[r2SCAN] SrInAlSe4 [P4/nbm]: electron effective mass m* = 0.29 m_e
[HSE06] Ruddlesden-Popper Ba2SnO4 [I4/mmm], -0.5% uniaxial strain along [001]: unit-cell parameter a = 4.161 Å, c-axis lattice parameter = 13.20 Å, ρ_calc = 6.649 g/cm³, mean nearest-neighbor separation = 2.223 Å, minimum distance from O to its nearest neighbors = 2.055 Å, longest O bond length in the first coordination shell = 2.081 Å [observed: Ba2SnO4 (I4/mmm): density = 6.4 g/cm³ (nanostructure, experimental, nanocrystalline powder, hydrostatic in toluene); unstrained Ba2SnO4 (I4/mmm): a = 4.13, c = 13.27 Å]
[LDA] hcp Sr: volume = 48.8 A^3/atom [observed: Sr (Fm-3m): volume = 56.32 Å³/atom (diffraction)]
[PBEsol] Sc3Tl2InTe6 [C2/m]: volume = 29.7 A^3/atom
[r2SCAN] CsNa2Bi [Pmmn], -1% uniaxial strain along [010]: calculated energy gap = 0.38 eV
[PBEsol] Pb4SiGe3 [P3m1], (10-10) plane strained biaxially by -2.25%, remaining dimensions unchanged (remark: without LO-TO splitting): top zone-centre optical mode = 343 cm-1
[PBEsol] Mg3Cd2ZnS6 [P-4m2] (remark: without LO-TO splitting): top zone-centre optical mode = 394 cm-1
[PBEsol+DMFT] Sc5Co4Ni [P4/mmm], +1.6% uniaxial deformation along [100]: calculated energy gap = 0.00 eV
[vdW-DF-C09] AgIn2 [P4/nmm] (remark: doubtful: it includes the strain energy of another functional's geometry): ΔHf = 0.01 eV/atom
[r2SCAN] In2AlN3 [P3m1], biaxial ε∥ = -1%, (0001) plane: calculated min. direct gap = 0.675 eV
[SevenNet-l3i5 (machine-learned potential)] Ca2Mg3Pd [R-3m]: B0 = 37 GPa
[TASK] CaBeSi2As4 [I-4] (remark: doubtful): hole effective mass mh* harmonically averaged over directions = 1.069 m_e
[LAK] BaZnBiH [P3m1]: hole effective mass mh* harmonically averaged over directions = 0.083 m_e
[TM] AlB2-type HfB2, +3% uniaxial deformation along [11-20]: volume = 9.9 A^3/atom [observed: unstrained HfB2 (P6/mmm): volume = 9.90 Å³/atom (diffraction)]
[PET-OMat-S (machine-learned potential)] SrCaO4 [C2], (001) plane strained biaxially by +3%, remaining dimensions unchanged: E_strain = 13.38 meV/atom, average in-plane stress (σxx + σyy)/2 (tensile > 0) = 4.648 GPa
[LDA] MnAl5 [P-62m], biaxial ε∥ = +1%, (0001) plane (remark: without LO-TO splitting): top zone-centre optical mode = 420 cm-1